Computed values

* InAl2P3 [P3m1]: GW (G0W0@PBE) theoretical E_g^dir 2.730 eV
* orthorhombic ordered Si0.5Ge0.5 [Pmma], -1% biaxial strain parallel to (001): PBE theoretical E_g^dir 0.625 eV
* SrAl2HfO6 [P4/mmm], on the lattice of BaAl2HfO6: HSEsol theoretical E_g^dir 4.115 eV
* Zn2InGaO5 [P63/mmc], +4.5% biaxial strain in the (0001) plane: HSE06@PBE theoretical E_g^dir 2.811 eV; vs measured: unstrained Zn2InGaO5 (P63/mmc): band gap = 3.16 eV (powder, diffuse reflectance)
* hexagonal zinc selenide (ZnSe) [P63mc], lattice parameters set to ZnS values: HSE06@PBE theoretical E_g^dir 3.195 eV; vs measured: unstrained ZnSe (F-43m): band gap = 2.8 eV (bulk)
* cubic perovskite CaCsF3 [Pm-3m], +2% biaxial strain parallel to (001): HSE06@PBE theoretical E_g^dir 8.844 eV
* Y2CaSe4 [Fd-3m]: LDA theoretical E_g^dir 1.969 eV
* tetragonal silver indium niobium oxide (AgInNb2O7) [I-4m2], at 2.5 gigapascals: HSE06+D3(BJ)-ATM theoretical E_g^dir 0.844 eV
* rhombohedral ordered In0.75Al0.25P [R3m]: revPBE theoretical E_g^dir 1.164 eV; vs measured: In0.75Al0.25P (alloy, P63mc): band gap = 2.05 eV (nanostructure, 300 K, cathodoluminescence)
* monoclinic AlAs4In5P2 [Pm], -1.6% biaxial strain parallel to (001): r²SCAN theoretical E_g^dir 0.485 eV
* orthorhombic AlB3N4 [Pmm2], at 6 gigapascals: HSE06@PBE theoretical E_g^dir 4.351 eV
* orthorhombic H [Cmmm], shear strain of +0.75% between the [010] and [100] directions: rSCAN theoretical E_g^dir 9.226 eV; vs measured: H2 (solid, P63/mmc): optical gap = 10.9 eV (electronic excitation threshold at zero pressure)
* tetragonal lead hafnium titanium oxide (Pb3HfTi2O9) [P4mm]: LAK theoretical E_g^dir 3.264 eV
* rhombohedral Al2CS [R3m], -2% biaxial strain parallel to (0001): HSE06@PBE theoretical E_g^dir 2.698 eV
* MoSSe3W, nanosheet: PBE theoretical E_g^dir 1.557 eV
* tetragonal GeSc2Se2Te2 [I-4m2]: LDA (remark: doubtful: the gap is so narrow that the bands may be crossed or inverted) theoretical E_g^dir 0.272 eV
* PbHfO3 [Pm-3m], on the lattice of PbRuO3: revPBE theoretical E_g^dir 2.607 eV; vs measured: unstrained PbHfO3 (perovskite, Pbam): band gap = 3.4 eV (optical measurement)
* monoclinic cadmium yttrium niobium oxide (Cd2YNbO6) [Cc]: r²SCAN theoretical E_g^dir 3.237 eV
* rhombohedral potassium gallium tantalum chloride (K4GaTaCl12) [R-3m]: HSE06@PBE theoretical E_g^dir 2.983 eV
* monoclinic GeO8Si2Sn [C2], +1.5% biaxial strain parallel to (001): PBEsol theoretical E_g^dir 3.257 eV
* WMoS3Te [P3m1]: HSE06 theoretical E_g^dir 1.180 eV
* trigonal ordered Ga0.5Al0.5Sb [P3m1]: rSCAN theoretical E_g^dir 0.346 eV
* monoclinic BaC2Cl2N2PbS2 [Pm]: WC theoretical E_g^dir 2.843 eV
* rhombohedral GeS3Sr [R3m]: HSE06@PBE theoretical E_g^dir 0.892 eV
* Ba2HfZrO6 [P4/mmm]: HSE06@PBE theoretical E_g^dir 5.181 eV
* trigonal B3GaN3P [P3m1], lattice parameters set to AlB3N3P values: HSE06@PBE theoretical E_g^dir 1.762 eV
* rhombohedral B6N5P [R32], at 4 gigapascals: HSE06@PBE theoretical E_g^dir 2.712 eV
* rhombohedral GePt2SiTi2 [R3m], -1% biaxial strain parallel to (11-20): GLLB-SC theoretical E_g^dir 1.790 eV
* wurtzite CSi, +1% biaxial strain parallel to (11-20): HSE06@PBE theoretical E_g^dir 5.047 eV; vs measured: unstrained CSi (cubic, F-43m): smallest direct gap = 6.0 eV (300 K)
* hexagonal ordered In0.5Ga0.5Te [P-6m2]: HSE06 (remark: doubtful: the step to a band edge, which was taken from another method's bands, may not hold here) theoretical E_g^dir 0.931 eV
* orthorhombic BiO4Sb [Cmmm], under uniaxial strain of +1.6% in the [010] direction: PBEsol theoretical E_g^dir 1.867 eV
* trigonal ordered Al0.25Ga0.75N [P3m1], under uniaxial strain of -0.75% in the [11-20] direction: PBEsol theoretical E_g^dir 2.261 eV; vs measured: Al0.25Ga0.75N (alloy, P63mc): band gap = 3.95 eV (film, 106 nm, 300 K, spectroscopic ellipsometry)